Computed values

We ran r²SCAN on tetragonal ordered In0.5Al0.5P (P-4m2) and found that its calculated minimum vertical band gap is 2.121 eV. In the lab, In0.5Al0.5P (alloy, F-43m) shows a smallest direct gap of 2.61 eV (film, 6e+17 carriers per cm³, p-type cladding layer in laser structure, photoreflectance). When hexagonal LiO (P63/mmc) (-1.5% biaxial strain in the (0001) plane) is calculated with GGA-PBEsol, the calculated E_gap is 2.05 eV. When unstrained LiO (P63/mmc) is measured, the optical gap is 3.0 eV (powder, 295 K, UV/Vis diffuse reflectance). When orthorhombic Pt3Pd5 (Cmm2) ((001) in-plane biaxial strain of -1%) is calculated with GGA-PBE, the DOS within ~0.2 eV of E_F is 1.890 states/eV per atom. We ran GGA-PBE on monoclinic BaZrFe4P4 (C2/m) ((100) in-plane biaxial strain of +1.6%) (remark: doubtful) and found that its ΔE vs. the undeformed cell is 6.091 meV atom⁻¹. We ran PBEsol0 on zinc blende cadmium sulfide ((111) in-plane biaxial strain of +1.5%) and found that its calculated E_gap is 2.57 eV. In the lab, unstrained CdS (zincblende, F-43m) shows a band gap of 2.53 eV. We ran HSE on a sheet of Pt3S3Te2Se (+2% biaxial strain in its plane) and found that its calculated E_gap is 1.81 eV. When NiCuZn2 (Pmmm) (-1.2% biaxial strain in the (010) plane) is calculated with GGA-PBE, the DOS within ~0.2 eV of E_F is 0.419 states/eV per atom, the avg. Fermi velocity v_F is 6.449 10⁵ m/s, the ΔE vs. the undeformed cell is 0.694 meV atom⁻¹ and the half-trace of the in-plane stress tensor (compression negative) is -0.460 GPa. We ran GGA-PBEsol on MgPb4S3Se2 (Cm) (+3% shear strain between [001] and [010]) and found that its calculated minimum vertical band gap is 1.026 eV. We ran MACE-MPA-0 (machine-learned potential) on tetragonal SrPbRhO4 (I4mm) and found that its mean atomic volume is 14.4 Å^3/atom. When trigonal LaAgOS (lanthanum silver oxysulfide) (P3m1) ((0001) in-plane biaxial strain of +0.8%) is calculated with GGA-PBE, the lattice parameter a is 4.230 Å, the unit-cell edge length c is 5.848 Å, the theoretical density is 5.402 g cm⁻³, the mean distance to the closest neighbouring atom is 2.442 Å, the shortest O–neighbor distance in the first coordination shell is 2.442 Å and the distance from O to its farthest first-shell neighbor is 2.442 Å. Experimentally, unstrained LaAgOS (P4/nmm) has a density of 6.3 g/cm³ (directly measured, not from X-ray cell, measured density). When cubic Ti3Fe5 (Im-3m) ((001) in-plane biaxial strain of -1%) is calculated with GGA-PBEsol, the net magnetic moment μ is 0.53 μ_B/atom. We ran GGA-PBE on monoclinic Ga2Al2PAs3 (Cm) (+1% strain applied along the [100] axis) and found that its reciprocal of the direction-averaged inverse hole effective mass is 0.187 m₀.